Calculated properties

LiLa2MoO6 in P21/c
functional: r2SCANh
calculated electronic band gap: 1.16 eV

LaYCu3 in Cmcm
functional: DFT-r2SCAN
ΔHf: -0.20 eV/atom

spinel cadmium ferrite, start: r²SCAN
functional: spin-polarised G0W0 from r2SCAN (with PBEsol+U's spin-orbit coupling added)
QP gap Eg (G0W0/r2SCAN, with spin-orbit interaction): 2.83 eV
CBM spin splitting (G0W0+SOC, r²SCAN starting point): 0.00 eV
energy of the lowest unoccupied d level above the conduction band minimum (G0W0 on r2SCAN, with SOC): 0.00 eV

LiSc2Au3 in #123
functional: DFT-r2SCAN
ΔHf: -0.76 eV/atom

Sr8Pd23TaO32 in #44, (100) facet
functional: DFT-r2SCAN
work function Φ: 3.45 eV

Mg2OsCu3 in #166, (11-26) facet
functional: DFT-r2SCAN
work function Φ: 4.08 eV

Pt5Cu2Sn in #55, H in an interstitial position (H_i)
functional: DFT-r2SCAN
H–host binding energy for a single guest atom: -0.34 eV
partial atomic volume of a single added H atom: 4.2 Å3
M_tot(host cell + one H atom) − M_tot(host cell): 0.00 Bohr magnetons

Cu2BeSiSe4 in #82
functional: DFT-r2SCAN
ΔHf: -0.51 eV/atom

BaLa2MnO5 in #127
functional: DFT-r2SCAN
largest atom-resolved magnetic moment: 3.89 Bohr magnetons
net magnetization: 0.41 T

FeB2 (iron diboride) in #62
functional: r2SCANh
mean atomic volume: 7.0 Å³/atom
measured: FeB2 (P6/mmm): volume = 8.12 Å³/atom (diffraction)

Ag2ZnSiSe4 in I-4
functional: the study of doping limits (r2SCAN, against HSE06's band edges)
p-type doping limit relative to the valence band maximum: 0.24 eV
n-type Fermi-level pinning position below the conduction band edge: 0.73 eV

Ca3MoO6 in R-3
functional: DFT-HSE06
calculated electronic band gap: 4.03 eV